crystal	symmetry	case	theory	result	experiment
LaTl5Te4	C2/m, #12	(110) surface plane, 8.9 Å film	MACE-MPA-0 (machine-learned potential)	specific surface energy 0.2 J/m2	-
Ag2GeS3	Cm, #8	-	HSE06	theoretical electronic band gap 0.8 eV	Ag2GeS3 (Cmc21): band gap = 2.04 eV (powder, UV-vis diffuse reflectance)
ZrPd5In4	P4/mmm, #123	(110) surface plane, 9.4 Å film	r2SCAN	specific surface energy 0.9 J/m2	-
InAl2NAs2	P3m1, #156	(11-20) surface plane, 3.9 Å film	r2SCAN	theoretical electronic band gap 2.0 eV	-